| formula | space group | system | method | remark | result | experiment |
|---|---|---|---|---|---|---|
| Mo2W2S5Te3 | P3m1 | - | r²SCAN+rVV10 | - | elastic stiffness coefficient c44 17.50 GPa; Voigt-Reuss-Hill Poisson ratio ν_VRH 0.207 | - |
| NbSn2 | Fddd | at a pressure of 2 GPa | SevenNet-0 (machine-learned potential) | - | mean atomic volume 22.3 Å³ per atom | NbSn2 (Fddd) at ambient pressure: volume = 22.12 Å³/atom (diffraction) |
| Ag2HgPbS2Te2 | C2 | - | DFT (r2SCAN) | - | mean atomic volume 29.7 Å³ per atom | - |
| La4IrSeS2 | P2/m | +2.4% uniaxial deformation along [001] | DFT (r2SCAN) | - | lattice parameter along the a axis 7.351 Å; length of lattice vector b 4.151 Å; unit cell dimension c 7.653 Å; ρ_calc 6.771 g/cc; mean nearest-neighbour (NN) spacing 2.925 Å; minimum distance from La to its nearest neighbors 2.844 Å | - |
| CsGeO6I | P312 | - | DFT-PBEsol | doubtful: two programs disagree under PBEsol | hole conductivity effective mass (directional harmonic mean) 2.777 m_0 | - |
| LaH2Br | R-3m | - | DFT (LDA) | - | me* 2.65 m_0 | - |
| MoMnSe4 | C2/m | on the lattice of CrMnSe4 | DFT (LDA) | - | magnetic moment 0.46 μB/atom | - |
| AlCuF6 | R-3 | - | DFT (r2SCAN) | - | magnetic moment 0.25 μB/atom | - |